First-principles data

BaSrTi2O6 (space group Pm), +1.6% biaxial strain in the (100) plane
functional: MACE-MPA-0 (machine-learned potential)
energy difference ΔE with respect to the unstrained lattice: 3.443 meV/atom
average in-plane stress (tensile positive): 2.105 GPa

AgH4GaO4 (space group #10), under 1 GPa
functional: r²SCAN+D3(BJ)
calculated min. direct gap: 1.518 eV

Ga3Se2S, sheet
functional: DFT (LDA)
remark: doubtful
ionization potential (IP): 6.05 eV

ordered Sc0.6Ga0.2Al0.2N (space group #8)
functional: HSE03
calculated band gap: 1.55 eV

ordered Sn0.25Si0.75O2 (space group #65), (001) in-plane biaxial strain of -1%
functional: DFT (PBE)
electron effective mass: 0.34 m₀

Fe7Pt8Pd (space group Cmmm)
functional: EAM (force field)
remark: without LO-TO splitting
highest-frequency Γ mode without LO–TO splitting: 240 cm^-1

ordered Pt2Ge0.75Si0.25 (space group #187)
functional: DFT (r2SCAN)
average volume per atom: 15.6 Å³ per atom

ordered Ba0.5Ca0.5TiO3 (space group #225)
functional: DFT (PBEsol)
electron effective mass: 0.55 m₀

PtPd3Si4 (space group Pm), +1.2% biaxial strain in the (010) plane
functional: DFT (PBE)
average volume per atom: 15.2 Å³ per atom

manganese tin tantalum oxide MnSnTa2O8 (space group #12), (100) in-plane biaxial strain of +2.4%
functional: DFT (PBEsol)
unit-cell parameter a: 8.605 Å
b-axis lattice constant: 6.078 Å
lattice parameter c: 6.771 Å
mass density: 6.232 g/cm³
average distance from each atom to its closest neighbor: 1.878 Å
shortest bond length from Sn to its first coordination sphere: 2.026 Å
expt.: unstrained MnSnTa2O8 (wodginite, C2/c): density 7.69 g/cm³ (single crystal, natural mineral)

ordered Sn0.125Si0.875C (space group #160), -1.5% [0001] uniaxial strain, lateral dimensions fixed
functional: DFT (PBE)
energy difference ΔE with respect to the unstrained lattice: 4.026 meV/atom
σ (uniaxial, tension positive): -7.673 GPa

ordered Ge0.1Si0.9 (space group #82), (001) in-plane biaxial strain of -1.6%
functional: Tersoff (force field)
energy difference ΔE with respect to the unstrained lattice: 4.662 meV/atom
average in-plane stress (tensile positive): -2.311 GPa

MgHg5S3Se3 (space group #6)
functional: MACE-MPA-0 (machine-learned potential)
formation enthalpy: -0.35 eV per atom

Ba3TaTi2O9 (space group P4/mmm), -4.5% uniaxial strain along [100]
functional: DFT (r2SCAN)
magnetic moment per atom: 0.05 Bohr magnetons per atom

zinc-blende ZrC (space group F-43m)
functional: DFT (PBEsol)
average volume per atom: 16.0 Å³ per atom
expt.: ZrC (Fm-3m): volume 12.98 Å³/atom (298 K, diffraction)

ZrSnSe4, sheet, on the lattice of TiSnSe4
functional: DFT (LDA)
D(E) averaged from about 0.2 eV below to about 0.2 eV above E_F: 0.185 states/eV per atom

HgZnSnS4 (space group I-4)
functional: PBE+D3
electron effective mass: 0.21 m₀

barium zirconium osmium oxide Ba3ZrOsO7 (space group #107), lattice fixed to that of Sr3ZrOsO7
functional: optB88-vdW
magnetic moment per atom: 0.00 Bohr magnetons per atom

delta-Al3Ni2 (space group #164)
functional: DFT (PBEsol)
remark: doubtful: it includes the strain energy of another functional's geometry
formation enthalpy: -0.61 eV per atom
expt.: formation enthalpy -67.5 kcal/mol (298 K)

LiAg2Al (space group Fm-3m)
functional: DFT (r2SCAN)
D(E) averaged from about 0.2 eV below to about 0.2 eV above E_F: 0.258 states/eV per atom
mean carrier speed at the Fermi energy: 12.74 10⁵ m/s

PbCdSSe (space group #160)
functional: SevenNet-l3i5 (machine-learned potential)
formation enthalpy: -0.52 eV per atom

WTi3CN3 (space group #156)
functional: DFT (PBE)
D(E) averaged from about 0.2 eV below to about 0.2 eV above E_F: 0.654 states/eV per atom

LaCo2GeSi (space group #107)
functional: revPBE
D(E) averaged from about 0.2 eV below to about 0.2 eV above E_F: 0.809 states/eV per atom

CuPt-ordered Ga0.5Al0.5As, +3% [0001] uniaxial strain, lateral dimensions fixed
functional: DFT (PBE)
average distance from each atom to its closest neighbor: 2.507 Å
shortest bond length from As to its first coordination sphere: 2.501 Å
d_max from As to its first coordination shell: 2.551 Å